DFT results

At the MACE-MPA-0 (machine-learned potential) level, ordered Ba0.5Sr0.5ZrO3 (No. 25) (+1.5% equibiaxial strain in (001)) shows an atomic volume of 15.5 A^3/atom. According to PBE, Sn3S2Se4 (No. 12) (remark: doubtful: it includes the strain energy of another functional's geometry) has a formation energy per atom of -0.28 eV atom⁻¹. According to LDA, selenium (Se) (No. 12) (at 3 gigapascals) has an atomic volume of 21.4 A^3/atom. Experimentally, Se (P21/c) at ambient pressure has a volume of 29.25 Å³/atom (150 K, diffraction). According to LDA, TaLaPb2O6 (No. 12) has a theoretical direct gap E_g,dir of 1.928 eV. According to PBEsol, MnTe (P63/mmc) (remark: not the ground state) has a net spin moment of 1.91 Bohr magnetons per atom. At the LDA level, copper(I) sulfide (Cu2S) (No. 224) (+3% equibiaxial strain in (001)) shows an E_strain of 0.539 meV atom⁻¹ and a mean in-plane stress σ_∥ (positive = tensile) of 0.262 GPa. According to PBEsol, germanium nitride (Ge3N4) (No. 220) has a m_e* of 0.21 m₀. According to r2SCAN, ordered Sc0.8Al0.2N (No. 71) (+1.5% equibiaxial strain in (001)) has a lattice parameter a of 3.161 Å, a b of 4.526 Å, a c lattice constant of 15.47 Å, a mass density of 4.153 g cm⁻³, an average nearest-neighbor distance ⟨d_NN⟩ of 2.187 Å and a minimum first-shell distance around Al of 2.131 Å. According to PBEsol, AgCu2Sn (R-3m) has a theoretical bandgap energy of 0.00 eV. According to PBEsol+D3, CuAu-ordered copper indium diselenide (+1% equibiaxial strain in (001)) has an E_strain of 0.828 meV atom⁻¹ and a mean in-plane stress σ_∥ (positive = tensile) of 0.552 GPa. At the GFN1-xTB (tight binding) level, MoSi7C8 (No. 160) (uniaxial strain ε = +1% along [0001]) shows a DOS near E_F (about ±0.4 eV) of 0.126 states/eV per atom. At the WC level, cubic STO (No. 221) shows a theoretical bandgap energy of 1.83 eV. Experimentally, SrTiO3 (Pm-3m) has a band gap of 3.2 eV (cubic perovskite).